Computed values

PBE predicts that wurtzite CdSe has a bulk elastic modulus of 45 GPa. Experimentally, CdSe (P63mc) has a bulk modulus of 53 GPa (wurtzite).
PBEsol predicts that ordered In0.5Al0.5BN2 [P3m1] has a bulk elastic modulus of 216 GPa.
MACE-MPA-0 (machine-learned potential) predicts that In2AlN3 [I-4m2] (on the lattice of Ga2AlN3) has a bulk elastic modulus of 327 GPa.
SevenNet-0 (machine-learned potential) predicts that ZrHf2Mg [Pmm2] has a bulk elastic modulus of 81 GPa.
r2SCAN predicts that rock salt MgS has a bulk elastic modulus of 80 GPa. Experimentally, it has a bulk modulus of 78.9 GPa (powder, high-pressure equation of state).
EAM (force field) gives PdPtNi2 [P4/mmm] a bulk elastic modulus of 184 GPa.
PBE+D3(BJ) gives ordered AuBr0.5I0.5 [Amm2] a bulk elastic modulus of 24 GPa.
MACE-MPA-0 (machine-learned potential) predicts that ordered GaP0.5As0.25Sb0.25 [Cm] has a bulk elastic modulus of 63 GPa.
PBEsol+D3(BJ) gives wurtzite CdTe (started as Cmc21) a bulk elastic modulus of 46 GPa. In the lab, CdTe (zincblende, F-43m) shows a bulk modulus of 42.4 GPa.
PET-OMat-S (machine-learned potential) predicts that ordered Ta0.5Nb0.5N [P-6m2] has a bulk elastic modulus of 338 GPa.
GFN1-xTB (tight binding) gives Al2AuInP4 [Pmm2] a bulk elastic modulus of 74 GPa.
MACE-MPA-0 (machine-learned potential) predicts that Al3P2As [Imm2] has a bulk elastic modulus of 94 GPa.